First-principles data

delafossite copper(I) gallium oxide, +1.5% uniaxial strain along [11-20]; PBEsol; average electron effective mass 0.47 m_e
trigonal NaAgBaFeV2O8 [P3m1, #156], +2% biaxial strain in the (0001) plane; HSE06; cell length a 5.637 Å; c 6.856 Å; density 4.874 g/cm3; ⟨d_NN⟩ 1.883 Å; out-of-plane strain normal to (0001) -1.389 %
hexagonal CsNbS2 [P-6m2, #187]; vdW-DF-C09; G_VRH 49.44 GPa; Young's modulus E in the Hill approximation 123.3 GPa; second-order elastic constant C11 141.9 GPa; second-order elastic constant C12 53.26 GPa; second-order elastic constant C13 36.51 GPa
Sr6Pt2Au [P-31m], -2.4% biaxial strain in the (0001) plane; r²SCAN; total energy per atom referenced to zero strain 7.222 meV/atom; average in-plane stress (tensile positive) -1.243 GPa
hexagonal Mn2Cu3Ge [P63/mmc, #194]; MS2 (remark: not the ground state); enthalpy of formation 0.0 eV per atom
triclinic C9H8BrNS [P-1, #2]; rVV10 (remark: doubtful); hole effective mass m_h* harmonically averaged over directions 2.823 m_e
tetragonal lanthanum orthoniobate; PBEsol; mean atomic volume 14 A^3/atom; vs experimental value: LaNbO4 (C2/c): volume = 13.85 Å³/atom (diffraction)
monoclinic Sc4As2Se3 [C2/m, #12], +3% uniaxial strain along [010]; MACE-MPA-0+D3(BJ) (machine-learned potential); total energy per atom referenced to zero strain 5.221 meV/atom; stress along the uniaxial loading direction (positive for tension) 2.590 GPa
hexagonal Ba2PdNiSb2 [P-6m2, #187], +1.2% biaxial strain in the (0001) plane; MACE-MPA-0 (machine-learned potential); mean atomic volume 30 A^3/atom
orthorhombic PuRuB4 [Cmmm, #65]; r²SCAN (remark: not the ground state); N(E) within ~0.4 eV of E_F 0.408 states/eV per atom; degree of spin polarisation around E_F 49.61 %; maximum spin magnetic moment on a single atom 4.682 Bohr magnetons
monoclinic AuAl [P21/m, #11], +1.5% uniaxial strain along [001]; mBEEF; N(E) within ~0.2 eV of E_F 0.230 states/eV per atom
trigonal CuZnSi2O6 [P3m1, #156]; PBEsol; enthalpy of formation -1.6 eV per atom
β-tellurium(IV) oxide, at 2 GPa; HSE06+D3; calculated smallest direct gap 3.301 eV; vs experimental value: TeO2 (Pbca) at ambient pressure: optical gap = 3.7 eV (optical absorption)
zinc blende cadmium(II) selenide, +2.4% biaxial strain in the (110) plane; PBEsol (remark: doubtful: the gap is so narrow that the bands may be inverted); average electron effective mass 0.04 m_e; vs experimental value: CdSe (F-43m): electron mass = 0.119 m_e (film, doped, 10.5 nm, 4.2 K, cyclotron resonance)
tetragonal tungstia [P-421m, #113], -1.6% uniaxial strain along [001]; M06-SX; calculated smallest direct gap 3.213 eV; vs experimental value: unstrained WO3 (P21/c): smallest direct gap = 3.5 eV (direct optical gap, photoelectrochemical)
orthorhombic Ba2InP2 [Cmc21, #36], +0.5% biaxial strain in the (001) plane; PBEsol; mean atomic volume 31 A^3/atom
C5FeO5 [C2/c], at 0.5 GPa; HSE06+D3 (remark: doubtful); hole effective mass m_h* harmonically averaged over directions 6.254 m_e
monoclinic ZnPbHg6Te8 [Pm, #6]; PET-OMAD-S (machine-learned potential) (remark: without LO-TO splitting); ω_max(Γ) 162 cm-1
HfSnS4 [C2/m], +1.5% biaxial strain in the (100) plane; HSE06+D3; calculated bandgap 1.0 eV
monoclinic C6N6O3 [P21/c, #14]; r2SCAN+D3(BJ) (remark: doubtful: two programs disagree under rVV10); c 6.629 Å; vs experimental value: a = 13.639, b = 8.899, c = 6.925 Å (single crystal, 293 K, single-crystal diffraction, on the paper's own axes)
MnFe3PtNi [Pmm2]; PET-OMat-S (machine-learned potential); B_0 128 GPa
monoclinic RbTlIn2Cl4 [P2/m, #10]; LDA (remark: doubtful); hole effective mass m_h* harmonically averaged over directions 0.371 m_e
cubic lanthanum zirconium oxide [Fd-3m, #227], +2.4% biaxial strain in the (111) plane; HSE06; cell length a 10.90 Å; density 5.881 g/cm3; ⟨d_NN⟩ 2.169 Å; d_min(La–first shell) 2.324 Å; maximum distance from La to its first-shell neighbors 2.709 Å; out-of-plane strain normal to (111) -1.679 %; vs experimental value: unstrained La2Zr2O7 (Fd-3m): a = 10.808 Å (diffraction), density = 5940 kg/m³
orthorhombic Mn2FeAl5 [Amm2, #38]; PBEsol; N(E) within ~0.4 eV of E_F 0.617 states/eV per atom; degree of spin polarisation around E_F -25.67 %; maximum spin magnetic moment on a single atom 2.254 Bohr magnetons